Ag₃PTe₄ (space group Pmn2₁, No. 31), (100)-oriented surface, film 13.0 angstroms in thickness by HSE03 → calculated direct band gap 1.231 eV
O₄ScTa (space group Pmn2₁, No. 31), (100)-oriented surface, film 7.8 angstroms in thickness by sX-LDA → calculated direct band gap 5.779 eV
AsCaLaSe (space group R3m, No. 160) by HISS → calculated direct band gap 2.079 eV
GeSSe₃Zr (space group Cmc2₁, No. 36), two-dimensional crystal, 2-layer stack by rVV10 → calculated direct band gap 0.889 eV
ordered Cs₀.₈K₀.₂H, (112̄0) thin film, thickness ≈ 9 Å, indices referred to the ordered cell, Li substituted for the outermost Cs by r²SCAN → calculated direct band gap 3.565 eV
NaRhS2 (space group P-3m1), (11-20) surface, 9.0 Å film by HSE06 → calculated direct band gap 1.274 eV
Cd₂HgS₃ (space group Cmc2₁, No. 36), (100)-oriented surface, film 18.6 angstroms in thickness by HSE06 → calculated direct band gap 1.938 eV
NTa (space group I4₁md, No. 109), (110)-oriented surface, film 13.3 angstroms in thickness by HSE06 → calculated direct band gap 1.008 eV
LaO₄Ta (space group I4₁/a, No. 88), (001)-oriented surface, film 5.7 angstroms in thickness by N12-SX → calculated direct band gap 6.136 eV
ordered AlP₀.₂Sb₀.₈ (space group R3m, No. 160) by HISS → calculated direct band gap 1.272 eV, hole effective mass (harmonic mean over directions) 0.239 mₑ
Cs3Bi2Cl9 (space group P321) by LDA → calculated direct band gap 2.859 eV [expt.: Cs3Bi2Cl9 (Pnma): smallest direct gap 4.42 eV (295 K, continuum onset)]
ISY (space group Pmmn, No. 59), two-dimensional crystal, 2-layer stack by LDA → calculated direct band gap 2.570 eV